PET-OMat-S+D3(BJ) (machine-learned potential) predicts that orthorhombic Cs4Au2PBi (Amm2, #38) has a K0 of 18 GPa.
r2SCANh predicts that 4H-SiC has a theoretical minimum direct band gap of 4.436 eV. In the lab, SiC (3C, F-43m) shows a smallest direct gap of 5.8 eV (X5v-X1c critical point transition, assigned with band calculation, reflectivity).
Stillinger-Weber (force field) predicts that rhombohedral ordered Cd0.4Zn0.6S0.2Te0.8 (R3m, #160) has an elastic stiffness constant C44 of 21.12 GPa, a Poisson's ratio (Hill) of 0.321, a speed of sound (longitudinal, polycrystalline) of 3.784 km/s, a transverse wave speed cT in a polycrystalline solid of 1.942 km/s and a ΘD (elastic) of 212.2 K.
BEEF-vdW gives tetragonal Cd2ScPd3 (P4/mmm, #123) a formation enthalpy of -0.60 eV atom⁻¹.
TM predicts that orthorhombic Cd2LaRh (Cmcm, #63) has a density of states within about 0.2 eV of the Fermi energy of 0.573 states/eV per atom.
MACE-MPA-0 (machine-learned potential) gives orthorhombic Mn2Fe3Ga3 (Pmmm, #47) a min. optical phonon freq. at Γ (imag. as negative) of 103.5 cm-1.
DFT (r2SCAN) gives Sc2PdZn (Fm-3m) an elastic stiffness constant C44 of 51.38 GPa, a Poisson's ratio (Hill) of 0.318, a speed of sound (longitudinal, polycrystalline) of 5.124 km/s, a transverse wave speed cT in a polycrystalline solid of 2.645 km/s and a ΘD (elastic) of 335.0 K.
r2SCAN+rVV10 gives C14H10 (P21) an orientationally averaged effective hole mass (harmonic average) of 2.182 mₑ.
DFT (r2SCAN) predicts that tetragonal Pt4NiAg (P4/mmm, #123) (no spin) has a lattice parameter a of 2.760 angstrom, a density of 17.70 g/cc and a mean nearest-neighbor separation of 2.672 angstrom.
hybrid DFT (HSE06) gives tetragonal Ru3CoNiAl5 (P4mm, #99) (at 12 GPa) a theoretical bandgap energy of 0.00 eV.
r2SCAN+D3(BJ) gives trigonal MgAl2GeO6 (P-3m1, #164) a volume of 10.4 Å3/atom.
DFT (r2SCAN) gives orthorhombic ordered Sn0.75Ge0.25O2 (Pmmm, #47) (+1% biaxial strain in the (010) plane, other dimensions held) a mean nearest-neighbor separation of 2.004 angstrom, a shortest O–neighbor distance in the first coordination shell of 1.935 angstrom and a maximum first-shell bond length around oxygen of 2.141 angstrom.
mBJ gives Ga7AlN8 (Cm) (at 8 GPa) an orientationally averaged effective hole mass (harmonic average) of 0.729 mₑ.
SevenNet-0 (machine-learned potential) gives monoclinic ordered PdNiSn0.5Ge0.5 (C2/m, #12) an arithmetic mean of the Voigt and Reuss shear moduli of 30.35 GPa, a polycrystalline Young's modulus (Hill) of 85.30 GPa, a Poisson's ratio (Hill) of 0.405, a speed of sound (longitudinal, polycrystalline) of 4.442 km/s, a transverse wave speed cT in a polycrystalline solid of 1.775 km/s and a ΘD (elastic) of 242.8 K.
DFT-PBEsol predicts that Ga4As3Bi (P-43m) (+1.5% shear strain between [001] and [110]) (remark: doubtful: the k-mesh, or the interpolation on it, may be too coarse) has a shortest Bi–neighbor distance in the first coordination shell of 2.642 angstrom and a maximum first-shell bond length around bismuth of 2.651 angstrom.
PET-OMat-S (machine-learned potential) predicts that cubic Li3ReH6 (Fm-3m, #225) has a volume of 9.1 Å3/atom.
DFT (r2SCAN) gives orthorhombic AgCu4CoSn2 (Pmm2, #25) (-1% biaxial strain in the (010) plane) a magnetic moment of 0.23 μB per atom.
DFT (r2SCAN) predicts that cubic BN (F-43m, #216) has a lattice parameter a of 3.613 angstrom, a density of 3.494 g/cc and a mean nearest-neighbor separation of 1.565 angstrom. Experimentally, BN (F-43m) has a = 3.616 Å (zincblende, X-ray powder diffraction) and a density of 3.5 g/cm³ (cubic, approximate).
MS0 gives orthorhombic Mn2N (Pnnm, #58) (+1% biaxial strain in the (001) plane) a magnetic moment of 1.61 μB per atom.
MACE-MPA-0 (machine-learned potential) gives PbV2O6 (Pmma) (remark: without LO-TO splitting) a highest phonon wavenumber at q = 0 (without LO–TO splitting) of 737 cm-1.
PET-MAD-S 1.6+D3(BJ) (machine-learned potential) gives SnZnSe2 (P3m1) (remark: without LO-TO splitting) a highest phonon wavenumber at q = 0 (without LO–TO splitting) of 262 cm-1.
DFT (LDA) predicts that beta-MoB (+0.5% biaxial strain in the (100) plane) has a density of states within about 0.2 eV of the Fermi energy of 0.465 states/eV per atom and a Fermi velocity averaged over the Fermi surface of 5.629 10⁵ m/s.
DFT (LDA) predicts that rhombohedral CdBi2S4 (R-3m, #166) has a volume of 22.8 Å3/atom.
TPSS gives hexagonal CrN (P-6m2, #187) (remark: doubtful: it includes the strain energy of another functional's geometry) a formation enthalpy of -0.50 eV atom⁻¹. As measured, CrN (fcc metal lattice, Fm-3m) has a formation enthalpy of -123 kJ/mol (298 K).
MACE-MPA-0 (machine-learned potential) predicts that hexagonal Sc2GeN (P63/mmc, #194) (remark: without LO-TO splitting) has a highest phonon wavenumber at q = 0 (without LO–TO splitting) of 414 cm-1.
DFT (r2SCAN) predicts that tetragonal IrCuZnGa (I-4m2, #119) (-1.2% biaxial strain in the (001) plane) has a lattice parameter a of 3.775 angstrom, a c-axis length of 7.429 angstrom, a density of 12.26 g/cc, a mean nearest-neighbor separation of 2.648 angstrom, a shortest Zn–neighbor distance in the first coordination shell of 2.648 angstrom and a maximum first-shell bond length around zinc of 2.669 angstrom.
r2SCAN+D3(BJ) predicts that tetragonal XeF2 (I4/mmm, #139) (+0.75% uniaxial strain along [001]) has a theoretical bandgap energy of 3.20 eV.
revPBE0 gives rhombohedral RbYIn2Br6 (R3, #146) a theoretical bandgap energy of 4.87 eV.
DFT (LDA) gives trigonal Fe3CoPdNi (P3m1, #156) a density of states within about 0.2 eV of the Fermi energy of 0.950 states/eV per atom, a spin polarisation in the vicinity of the Fermi level of -23.72 %, a maximum site-projected spin moment of 2.580 μ_B, a magneto-crystalline anisotropy energy per atom (positive values indicate an easy axis) of 0.010 meV per atom, a Ku of 0.146 MJ/m³ and an orbital magnetic moment of the most magnetic element of 0.059 μ_B.
DFT-PBEsol predicts that La2Mn2CGe2 (C2/m) has a formation enthalpy of -0.54 eV atom⁻¹.
PBEsol+D3(BJ) gives AlAsSSe3 (P1) (remark: doubtful) an orientationally averaged effective hole mass (harmonic average) of 1.135 mₑ.
hybrid DFT (HSE06) gives tetragonal Na2TlNbO4 (I-42m, #121) a theoretical minimum direct band gap of 4.734 eV.